Computed values

Hf2InN in P63/mmc
functional: AM05
volume: 16.3 Å³ per atom

Mg2ScPd2 in C2/m
functional: r2SCAN+SOC
volume: 17.6 Å³ per atom

Y2Co2RhPb in C2/m
functional: GGA-PBEsol
volume: 17.8 Å³ per atom

Au2RuBr6 in R-3
functional: r2SCAN+rVV10
volume: 25.7 Å³ per atom

zinc-blende ZnSe in F-43m, +1.5% uniaxial strain along [110]
functional: Stillinger-Weber (force field)
volume: 22.9 Å³ per atom
experiment: unstrained ZnSe (F-43m): volume = 22.76 Å³/atom (diffraction)

YAsO3 in R3m
functional: HSE
volume: 17.4 Å³ per atom

ordered Ba0.5Sr0.5O2 in Pmmm, 1:1 superlattice
functional: DFT-LDA
volume: 15.9 Å³ per atom

Zr3Pd4P4 in I-42m
functional: HSE
volume: 17.2 Å³ per atom

MoB3 (molybdenum triboride) in R-3m
functional: vdW-DF3-opt2
volume: 9.1 Å³ per atom

Sr2AgSi in Amm2
functional: MACE-MPA-0 (machine-learned potential)
remark: doubtful: it relaxed to a cell whose proportions differ from the given one's by over 8%
volume: 30.7 Å³ per atom

ordered Cu2Sn0.5Si0.5S3 in Cm, -3.6% isotropic strain within the (001) plane
functional: GGA-PBEsol
volume: 17.4 Å³ per atom

Sr3CaHg2Ge2 in P-4m2
functional: MS-B86bl
volume: 29.5 Å³ per atom